InAlSb2 in #160, external pressure of 2 GPa
functional: MACE-MPA-0 (machine-learned potential)
remark: without LO-TO splitting
maximum zone-center phonon frequency (no LO-TO splitting): 305 cm⁻¹

cubic ReO3 in Pm-3m, +1.5% biaxial strain in the (110) plane, other dimensions held
functional: DFT-PBEsol
remark: without LO-TO splitting
maximum zone-center phonon frequency (no LO-TO splitting): 679 cm⁻¹

Cd2SSe in P-4m2, -1% uniaxial strain along [100]
functional: PET-OMat-S (machine-learned potential)
remark: without LO-TO splitting
maximum zone-center phonon frequency (no LO-TO splitting): 238 cm⁻¹

Mg3ZnO4 in I4/mmm
functional: PBE+D3(BJ)
remark: without LO-TO splitting
maximum zone-center phonon frequency (no LO-TO splitting): 638 cm⁻¹

Ru3Rh in #221
functional: DFT (LDA)
remark: without LO-TO splitting
maximum zone-center phonon frequency (no LO-TO splitting): 191 cm⁻¹

gallium antimonide (GaSb)
functional: PET-OMAD-S+D3(BJ) (machine-learned potential)
remark: without LO-TO splitting
maximum zone-center phonon frequency (no LO-TO splitting): 225 cm⁻¹
experiment: highest zone-centre phonon 226 cm⁻¹ (by Raman scattering, on a bulk sample)

InGaN2 in #156
functional: DFT-PBEsol
remark: without LO-TO splitting
maximum zone-center phonon frequency (no LO-TO splitting): 647 cm⁻¹

tetragonal tin monoxide, (001) plane strained biaxially by -2.25%
functional: DFT (LDA)
remark: without LO-TO splitting
maximum zone-center phonon frequency (no LO-TO splitting): 512 cm⁻¹

AgCdN in #194
functional: PET-OMat-S (machine-learned potential)
remark: without LO-TO splitting
maximum zone-center phonon frequency (no LO-TO splitting): 350 cm⁻¹

LaYAl2O6 in #123, uniaxial strain ε = -0.8% along [001]
functional: SevenNet-l3i5 (machine-learned potential)
remark: without LO-TO splitting
maximum zone-center phonon frequency (no LO-TO splitting): 742 cm⁻¹

BaAl2ZrO6 in #155
functional: DFT-PBEsol
remark: without LO-TO splitting
maximum zone-center phonon frequency (no LO-TO splitting): 750 cm⁻¹

NbSe2, sheet, +1.2% biaxial strain in its plane
functional: MACE-MPA-0 (machine-learned potential)
remark: without LO-TO splitting
maximum zone-center phonon frequency (no LO-TO splitting): 287 cm⁻¹

ZrSnS4, two-dimensional crystal
functional: DFT-PBEsol
remark: without LO-TO splitting
maximum zone-center phonon frequency (no LO-TO splitting): 347 cm⁻¹

NiSc in Pm-3m, -1.5% biaxial strain in the (001) plane
functional: DFT (LDA)
remark: without LO-TO splitting
maximum zone-center phonon frequency (no LO-TO splitting): 204 cm⁻¹

Nb4CN3 in #164
functional: SevenNet-0 (machine-learned potential)
remark: without LO-TO splitting
maximum zone-center phonon frequency (no LO-TO splitting): 599 cm⁻¹

Sn2GeSi5 in P3m1
functional: PET-MAD-S 1.6 (machine-learned potential)
remark: without LO-TO splitting
maximum zone-center phonon frequency (no LO-TO splitting): 472 cm⁻¹

C15 CaPt2 in #227
functional: rev-vdW-DF2
remark: without LO-TO splitting
maximum zone-center phonon frequency (no LO-TO splitting): 227 cm⁻¹

lanthanum tantalate (LaTaO4) in #115, constrained to the YTaO4 lattice
functional: SevenNet-l3i5 (machine-learned potential)
remark: doubtful; without LO-TO splitting
maximum zone-center phonon frequency (no LO-TO splitting): 717 cm⁻¹
experiment: unstrained LaTaO4 (P21/c): highest zone-centre phonon 832 cm⁻¹ (polycrystal, 97.5% dense, infrared reflectivity fit)

beta-magnesium chloride in #164
functional: rVV10
remark: without LO-TO splitting
maximum zone-center phonon frequency (no LO-TO splitting): 333 cm⁻¹

PbFI, two-dimensional crystal, biaxial in-plane strain ε = +0.75%
functional: vdW-DF-cx
remark: without LO-TO splitting
maximum zone-center phonon frequency (no LO-TO splitting): 334 cm⁻¹

Fe2AsBr in #187
functional: SevenNet-l3i5 (machine-learned potential)
remark: without LO-TO splitting
maximum zone-center phonon frequency (no LO-TO splitting): 324 cm⁻¹

PbSi5C3Ge3 in #156
functional: SevenNet-0 (machine-learned potential)
remark: doubtful: it relaxed to a cell whose proportions differ from the given one's by over 8%; without LO-TO splitting
maximum zone-center phonon frequency (no LO-TO splitting): 825 cm⁻¹

half-Heusler ScNiBi in #216, (001) plane strained biaxially by -1.6%
functional: DFT-PBE
remark: without LO-TO splitting
maximum zone-center phonon frequency (no LO-TO splitting): 227 cm⁻¹

MgZnSe2 in #166, uniaxial strain ε = +1% along [0001]
functional: PET-OMat-S (machine-learned potential)
remark: without LO-TO splitting
maximum zone-center phonon frequency (no LO-TO splitting): 251 cm⁻¹

NaAsSeTe in #160
functional: DFT-PBEsol
remark: without LO-TO splitting
maximum zone-center phonon frequency (no LO-TO splitting): 210 cm⁻¹

AuCuIn8 in #21
functional: PET-OMat-S (machine-learned potential)
remark: without LO-TO splitting
maximum zone-center phonon frequency (no LO-TO splitting): 144 cm⁻¹

HgS2 in #205
functional: PBE+D3(BJ)
remark: without LO-TO splitting
maximum zone-center phonon frequency (no LO-TO splitting): 477 cm⁻¹

cubic perovskite strontium stannate
functional: DFT-r2SCAN
remark: without LO-TO splitting
maximum zone-center phonon frequency (no LO-TO splitting): 703 cm⁻¹

Br2Cl3F3 in #8
functional: PBE+D3(BJ)
remark: without LO-TO splitting
maximum zone-center phonon frequency (no LO-TO splitting): 528 cm⁻¹

1T-HfSe2 in P-3m1, -0.75% biaxial strain in the (0001) plane
functional: SevenNet-0+D3(BJ) (machine-learned potential)
remark: without LO-TO splitting
maximum zone-center phonon frequency (no LO-TO splitting): 209 cm⁻¹

dizirconium carbide (Zr2C) in #166, constrained to the Ti2C lattice
functional: DFT-PBEsol
remark: without LO-TO splitting
maximum zone-center phonon frequency (no LO-TO splitting): 697 cm⁻¹

platinum dialuminide (PtAl2) in #164
functional: PET-OMat-S (machine-learned potential)
remark: without LO-TO splitting
maximum zone-center phonon frequency (no LO-TO splitting): 386 cm⁻¹